DFT results

When hexagonal Li2Pt [P63/mmc] is calculated with MACE-MPA-0 (machine-learned potential), the atomic volume is 13.7 Å³/atom. When Li2Pt (P6/mmm) is measured, the volume is 13.46 Å³/atom (diffraction).
When rhombohedral RhAl [R-3m] is calculated with PBEsol, the atomic volume is 13.8 Å³/atom.
We ran PBEsol on orthorhombic TiSi [Cmmm] (+0.8% uniaxial strain along [001]) and found that its atomic volume is 14.1 Å³/atom.
We ran PBEsol on AuAlO2 [R-3m] and found that its atomic volume is 10.8 Å³/atom.
We ran PBE on orthorhombic CoAl2 [Cmmm] (at 15 GPa) and found that its atomic volume is 11.8 Å³/atom.
We ran MACE-MPA-0 (machine-learned potential) on InGa3N3Sb [Pmm2] (-0.8% uniaxial strain along [100]) and found that its atomic volume is 15.9 Å³/atom.
We ran PBE on monoclinic Ca3Co3Cu5Sn4 [Cc] and found that its atomic volume is 18.2 Å³/atom.
When Cs2AgInCl6 double perovskite [Fm-3m] is calculated with PBE, the atomic volume is 30.2 Å³/atom. As measured, it has a volume of 28.68 Å³/atom (213 K, diffraction).
We ran PBE on orthorhombic ScCuOS [Pmm2] and found that its atomic volume is 15.0 Å³/atom.
We ran r2SCAN on In [I-43d] and found that its atomic volume is 26.5 Å³/atom. In the lab, In (I4/mmm) shows a volume of 26.14 Å³/atom (diffraction).
We ran MACE-MPA-0+D3(BJ) (machine-learned potential) on trigonal Al4PAs2Sb [P3m1] and found that its atomic volume is 23.4 Å³/atom.
We ran PET-OMat-S (machine-learned potential) on hexagonal Mn3Co3AsSbP [P-6] (at 2.5 GPa) and found that its atomic volume is 13.0 Å³/atom.
When monoclinic Ge3Si3N8 [C2] (-3% biaxial strain in the (100) plane) is calculated with MACE-MPA-0+D3(BJ) (machine-learned potential), the atomic volume is 10.2 Å³/atom.
When orthorhombic Zr3MoN4 [Cmmm] (at 6 GPa) is calculated with PBEsol, the atomic volume is 11.0 Å³/atom.
When monoclinic Sr2ZrRuO6 [C2/m] (-1.5% uniaxial strain along [100]) is calculated with PBEsol, the atomic volume is 12.7 Å³/atom.
When rhombohedral Zn3Ga2O6 [R3m] (+1% biaxial strain in the (0001) plane) is calculated with MACE-MPA-0 (machine-learned potential), the atomic volume is 11.7 Å³/atom.
We ran optB88-vdW on monoclinic CdGaS2Cl [P2/m] and found that its atomic volume is 23.6 Å³/atom.
When cubic Pr6Co16Ge6Si [Fm-3m] is calculated with PBE, the atomic volume is 15.3 Å³/atom.
When NiAuSn8 [C222] (+2% biaxial strain in the (001) plane) is calculated with r2SCAN, the atomic volume is 24.7 Å³/atom.
We ran PET-OMat-S (machine-learned potential) on tetragonal IrCo2 [I4/mcm] and found that its atomic volume is 13.6 Å³/atom.
We ran SevenNet-0 (machine-learned potential) on orthorhombic CoCuC2 [Amm2] (at 3 GPa) (remark: doubtful: it relaxed to a cell whose proportions differ from the given one's by over 8%) and found that its atomic volume is 7.5 Å³/atom.
When cubic SnAg2Ga [Fm-3m] (at 12 GPa) is calculated with PET-MAD-S 1.6 (machine-learned potential), the atomic volume is 17.3 Å³/atom.
We ran PBEsol on La2NiTiS6 [Fm-3m] and found that its atomic volume is 19.1 Å³/atom.
We ran MS2 on tetragonal Nb2O5 [I4/mmm] and found that its atomic volume is 18.8 Å³/atom. When Nb2O5 (C2/c) is measured, the volume is 11.91 Å³/atom (diffraction).
We ran PET-OMat-S+D3(BJ) (machine-learned potential) on orthorhombic CaMgF4 [Cmc21] (at 4 GPa) and found that its atomic volume is 12.0 Å³/atom.
We ran PBEsol on orthorhombic KTlAl2F8 [Cmmm] and found that its atomic volume is 13.4 Å³/atom.
We ran PET-OMat-S (machine-learned potential) on NbMoCo6 [P-6m2] (-2.25% uniaxial strain along [0001]) and found that its atomic volume is 11.6 Å³/atom.
We ran PBE on tetragonal Fe2Co2PtNi3 [P4mm] (-1% uniaxial strain along [001]) and found that its atomic volume is 11.8 Å³/atom.
We ran LDA on Ge2SbAlTe5 [P3m1] (-1% biaxial strain in the (0001) plane) and found that its atomic volume is 26.9 Å³/atom.
When hexagonal NdFeNi4 [P-6m2] (at 8 GPa) is calculated with SevenNet-l3i5 (machine-learned potential), the atomic volume is 13.6 Å³/atom.
When SnSi7 [Pm] (+1% biaxial strain in the (001) plane) is calculated with PET-OMat-S (machine-learned potential), the atomic volume is 22.4 Å³/atom.
When rock-salt ZnO is calculated with PBE, the atomic volume is 10.1 Å³/atom. Measurements on ZnO (P63mc) find a volume of 11.90 Å³/atom (293 K, diffraction).